wurtzite InN (P63mc), +3% biaxial strain in the (0001) plane, other dimensions held
functional: PBE0
remark: doubtful: it includes the strain energy of another functional's geometry
energy relative to the unstrained structure: 24.30 meV atom⁻¹

AlN3ScY (#44)
functional: PBE
remark: doubtful
average electronic part of the relative permittivity: 9.129
n_avg (long-wavelength limit, mean over directions): 3.021

Li2NbO6Ta (#107), (001) biaxial strain, ε = -0.75%
functional: MS2
cell volume per atom: 12.5 Å³/atom

Ag3Cu3Sn2 (#25)
functional: MS2
near-Fermi-level density of states (DOS, window half-width ≈ 0.2 eV): 0.268 states/eV per atom

K2O9V4 (#12)
functional: r2SCAN
net magnetization: 0.27 Bohr magnetons per atom

CCrN2Nb2 (#44)
functional: PBEsol
lattice parameter a: 3.056 Å
b lattice parameter: 4.314 Å
lattice parameter c: 9.122 Å
mass density: 7.671 g/cc
mean nearest-neighbour distance: 2.104 Å

In2GaAlO6 (R3), +0.8% biaxial strain in the (0001) plane
functional: PBE
lattice strain perpendicular to the (0001) planes: -0.608 %

C4HfTa2W (#160)
functional: AM05
remark: doubtful: it includes the strain energy of another functional's geometry
formation energy: -0.57 eV atom⁻¹

hexagonal-diamond Ge (P63/mmc), -3% biaxial strain in the (0001) plane, other dimensions held
functional: GFN1-xTB (tight binding)
lowest zone-center optical phonon frequency (negative if imaginary): 40.60 cm-1

Co2OSeI2 (P4mm)
functional: PBE
spin polarisation of the electronic states near the Fermi level: -51.55 %
highest spin moment of any atom: 0.918 μ_B

alpha-manganese sulfide
functional: SevenNet-0 (machine-learned potential)
remark: not the ground state
cell volume per atom: 16.8 Å³/atom
experiment: volume = 17.82 Å³/atom (diffraction)

GeN2OSi (#4), +2.4% (001) biaxial strain, out-of-plane dimension fixed
functional: HSE06@PBE
calculated minimum vertical band gap: 4.910 eV

Ti4NiP (P4/mcc)
functional: PET-OMat-S (machine-learned potential)
bulk modulus B_0: 142 GPa

ordered W0.5Mo0.5O3, atomically thin sheet, both in-plane lattice constants changed by +1.5%
functional: rVV10
remark: doubtful
E_vac − E_VBM: 8.94 eV

AgAlClP (#160)
functional: r2SCAN+D3(BJ)
calculated minimum vertical band gap: 0.928 eV

BaMoS4 (#88), -3% [001] uniaxial strain
functional: r2SCAN
cell volume per atom: 28.4 Å³/atom

FeK3O17Ti7 (#8)
functional: PBE+U
net magnetization: 0.18 Bohr magnetons per atom

Ti2W5 (#69), +1% [100] uniaxial strain
functional: BLYP
near-Fermi-level density of states (DOS, window half-width ≈ 0.2 eV): 0.908 states/eV per atom
energy relative to the unstrained structure: 1.379 meV atom⁻¹
axial stress under uniaxial loading (tensile positive): 2.485 GPa

CuTlAl (Fmmm)
functional: PET-MAD-S 1.6 (machine-learned potential)
remark: doubtful: it relaxed to a cell whose proportions differ from the given one's by over 8%
cell volume per atom: 20.5 Å³/atom

ReSTe (P-6m2), at 6 GPa
functional: PBE
net magnetization: 0.09 Bohr magnetons per atom

Fe3Au (Pm-3m)
functional: EAM (force field)
lowest zone-center optical phonon frequency (negative if imaginary): 124.9 cm-1

Ni3Sb (#194)
functional: AM05
remark: doubtful: it includes the strain energy of another functional's geometry
formation energy: -0.13 eV atom⁻¹
experiment: Ni3Sb (δ, Pmmn): formation enthalpy = -75.3 kJ/mol

ordered Mg0.5Cd0.5S (#156)
functional: r2SCAN0
calculated VBM–CBM gap: 4.07 eV

Pb2ZrTiO6 (Fm-3m), at 7.5 GPa
functional: PBE0
calculated VBM–CBM gap: 4.54 eV

ordered Hf0.5Ti0.5N (#123), +1% (100) biaxial strain, out-of-plane dimension fixed
functional: PBE
near-Fermi-level density of states (DOS, window half-width ≈ 0.2 eV): 0.413 states/eV per atom
average band velocity magnitude at E_F: 7.324 10⁵ m/s

LiNbO3-type FeO3Ti
functional: PBE
highest spin moment of any atom: 3.288 μ_B
experiment: FeO3Ti (ilmenite, R-3): ordered moment = 4 μB (for Fe)

ZnSiN2 (R-3m)
functional: GW (G₀W₀@PBE)
calculated VBM–CBM gap: 3.44 eV

MoRuSi (#216)
functional: PET-OMat-S (machine-learned potential)
bulk modulus B_0: 216 GPa

GdInN2 (#166), (0001) biaxial strain, ε = +2%
functional: PBE
net magnetization: 1.75 Bohr magnetons per atom

Cd5Mg2S7 (#160)
functional: PBEsol
directionally averaged hole effective mass (harmonic mean): 0.451 m₀

titanium orthosilicate (#186), (0001) biaxial strain, ε = -0.5%
functional: PBEsol
lattice parameter a: 5.581 Å
lattice parameter c: 9.199 Å
mass density: 1.873 g/cc
mean nearest-neighbour distance: 1.659 Å
distance from oxygen to the closest atom in its first coordination shell: 1.632 Å
maximum first-shell bond length around oxygen: 1.802 Å

HfS8Sn2Zr (#156), +1.6% (0001) biaxial strain, out-of-plane dimension fixed
functional: PBE+D3(BJ)
m_e*: 0.66 m₀